Computed values

Calculations on a Li dopant on an Al site in chalcopyrite AlAgTe2 (1 in 8) with PBEsol yield a substitution energy E_sub of 0.6 eV.

With HSE06, we obtain for the (100) surface of Cr2MnZnF8 (C2/m) (6.8 Å film) (remark: not the ground state) a net magnetization of 1.1 μ_B/atom.

Calculations on the trigonal In3Rh2 (0001) surface (P-3m1) (10.9 Å film) with HSE06 yield an electronic density of states near the Fermi level (within about 0.2 eV) of 0.450 states/eV per atom.

Calculations on the orthorhombic NiPd2 (010) surface (Immm) (9.2 Å film) with HISS (remark: doubtful: the cells may be in different spin or electronic states, so their differences needn't come from the stated change) yield a maximum site-projected spin moment of 1.614 μ_B.

Calculations on Al substituting for Pb (site 2 of 3) in Pb3Sn2HgTe6 (Pm) (1 in 6) with PBEsol yield a substitution energy E_sub of 0.2 eV.

As measured, FeSrO3 (Pm-3m) has an ordered moment of 2.96 μB (for Fe, at 2 K, by neutron diffraction, on a single crystal). With PBEsol, we obtain for perovskite FeSrO3 an electronic density of states near the Fermi level (within about 0.4 eV) of 0.245 states/eV per atom, a spin polarisation of the electronic states near the Fermi level of -32.65 % and a maximum site-projected spin moment of 2.656 μ_B.

With HSE06, we obtain for the (10-11) surface of Li2ZrF6 (P-31m) (6.3 Å film) a calculated electronic band gap of 9.1 eV.

As measured, LiFeW2O8 (C2/c) has an ordered moment of 4.2 μB (for Fe, give or take 0.1, the amplitude of a nearly circular cycloid, at 5 K, by neutron diffraction, on a powder). With PBEsol, we obtain for LiFeW2O8 (C2/c) (remark: not the ground state) a maximum site-projected spin moment of 3.833 μ_B.

With r2SCAN+D3(BJ), we obtain for a 2D sheet of tetragonal ThNAt (P4/nmm) (1 layer) an electron affinity of 2.8 eV.

With PBEsol+DMFT, we obtain for a Nb dopant on a Si site in orthorhombic HgCu2SiS4 (Pmn21) (1 in 4) a largest local d moment surviving at long times in the paramagnet of 0.743 μ_B and a largest instantaneous d-shell magnetic moment of 1.746 μ_B.

With HSEsol, we obtain for the tetragonal RuHf2 (110) surface (P4/mmm) (9.1 Å film) an electronic density of states near the Fermi level (within about 0.2 eV) of 0.491 states/eV per atom.

Calculations on monoclinic Ag2NiPd3V6 (C2/m) with optPBE-vdW yield a cell volume per atom of 14 Å^3/atom.

With LDA, we obtain for the cubic GaCu2Ti (110) surface (Fm-3m) (6.3 Å film) a work function of 4.8 eV.

Calculations on a Re dopant on a Sn site in ilmenite-type SnCaO3 (1 in 8) with LDA yield a M_tot per cell of 3.003 μ_B and a maximum site-projected spin moment of 2.216 μ_B.

Calculations on cubic InAgLaMg (F-43m) with r2SCAN yield an electronic density of states near the Fermi level (within about 0.2 eV) of 0.409 states/eV per atom and an average Fermi velocity of 6.720 10⁵ m/s.

Calculations on trigonal Ga2Cu2ScY (P-3m1) with HSE06 yield an electronic density of states near the Fermi level (within about 0.2 eV) of 0.310 states/eV per atom.

Calculations on an Al dopant on a Mg site in rhombohedral ZnAu4Mg2Ba (R-3m) (12.5% Al) with r2SCAN yield a length of lattice vector a of 4.528 angstrom, a lattice parameter c of 29.18 angstrom, an average bond length at the dopant site (7 nearest neighbors) of 2.699 angstrom and a relative change in volume per atom of -0.440 %.

Calculations on a neutral Pt vacancy in rhombohedral Ga4Pt2RhBa (R-3m) (32-atom cell) with MS-B86bl yield an electronic density of states near the Fermi level (within about 0.4 eV) of 0.403 states/eV per atom.

Calculations on the tetragonal ZnNiPt2 (100) surface (I4/mmm) (5.8 Å film) with AM05 yield a net magnetization of 0.2 μ_B/atom.

Calculations on the monoclinic Nb2Ti2C3 (001) surface (C2/m) (10.5 Å film) with HSE06 yield a calculated electronic band gap of 0.0 eV.

With PBEsol, we obtain for trigonal Co8HfMg3 (P3m1) an electronic density of states near the Fermi level (within about 0.4 eV) of 1.142 states/eV per atom, a spin polarisation of the electronic states near the Fermi level of -42.95 % and a maximum site-projected spin moment of 1.287 μ_B.

Calculations on a neutral Mg vacancy (next to 2 Au, 5 La, 4 Mg and 1 Pd) in orthorhombic AuPdLa2Mg4 (Amm2) (32-atom cell, from the pure elements) with PBEsol yield a formation energy E_f of 1.6 eV.

With r2SCAN, we obtain for a neutral Bi vacancy in hexagonal BiAuSr (P63mc) (24-atom cell, from the pure elements) (remark: doubtful) a formation energy E_f of 2.1 eV.

Calculations on rhombohedral V2Pb2SrO8 (R-3m) with HSE06 yield a cell volume per atom of 14 Å^3/atom.